Simulation summary

| formula | symmetry | system | method | remark | volume [Å3/atom] | experiment |
|---|---|---|---|---|---|---|
| rhombohedral ScSiSe3 | R-3, rhombohedral | (0001) biaxial strain, ε = +4.5% | HSE06+D3 | - | 26 | - |
| tetragonal CoSn2 | I4/mcm, tetragonal | (100) biaxial strain, ε = +1.6% | r²SCAN | - | 18 | unstrained CoSn2 (I4/mcm): volume 18.42 Å³/atom (diffraction) |
| orthorhombic Ba2CaAs2 | Cmc21, orthorhombic | - | r²SCAN | - | 36 | - |
| trigonal CsKRhF6 | P3m1, trigonal | - | r²SCAN | doubtful | 17 | - |
| trigonal HfSn2S4Se2 | P-3m1, trigonal | - | r²SCAN+D3(BJ) | - | 24 | - |
| tetragonal LaNiCuSi2 | P4/nmm, tetragonal | - | GGA-PBEsol | - | 16 | - |
| C10H7Br2NO3S | P-1 | - | HSE06+D3 | - | 13 | volume 13.14 Å³/atom (293 K, diffraction) |
| rhombohedral HfPd4Al3 | R-3m, rhombohedral | (0001) biaxial strain, ε = -2% | r²SCAN | - | 15 | - |
| tetragonal NbIrCoAl | P42/mmc, tetragonal | - | r²SCAN | - | 14 | - |
| Sn9Si7 | P3m1 | at 4 GPa | GGA-PBEsol | - | 26 | - |
| rhombohedral TiMoSi6C8 | R3m, rhombohedral | - | r²SCAN | - | 11 | - |
| VZrS2Se2 | P-3m1 | at 1 GPa | rev-vdW-DF2 | - | 21 | - |
| orthorhombic GaBiO4 | Cmmm, orthorhombic | - | TPSS | - | 12 | - |
| Rb2AuCuTe2 | C2/m | - | mBEEF | - | 40 | - |
| monoclinic La3Li2Ga2 | C2/m, monoclinic | - | GGA-PBEsol | - | 24 | - |
| Sc4IrCu3 | I4/mmm | I4/mmm order with 50% unlike pairs | PET-MAD-S 1.6 (machine-learned potential) | - | 17 | - |
| orthorhombic URe2 | - | - | PET-OMat-S (machine-learned potential) | - | 18 | volume 18.12 Å³/atom (diffraction) |
| orthorhombic HgBe2Te3 | Imm2, orthorhombic | - | SG4 | - | 25 | - |
| tetragonal LiZn2ScO4 | I-4, tetragonal | - | rigid-ion Morse (force field) | - | 12 | - |
| rhombohedral TiSe2 | R-3m, rhombohedral | - | r²SCAN+rVV10 | - | 23 | TiSe2 (P-3m1): volume 21.80 Å³/atom (diffraction) |
| Au4Sn2BiSb | I-4m2 | - | r²SCAN | - | 24 | - |
| trigonal MgCd2Zn3S6 | P3m1, trigonal | - | HSE | - | 22 | - |
| CuNi2IO6 | R3 | - | GGA-PBEsol | doubtful | 10 | - |
| Cd2Sn2ZnSe5 | R3m | at 1.5 GPa | PET-MAD-S 1.6 (machine-learned potential) | - | 23 | - |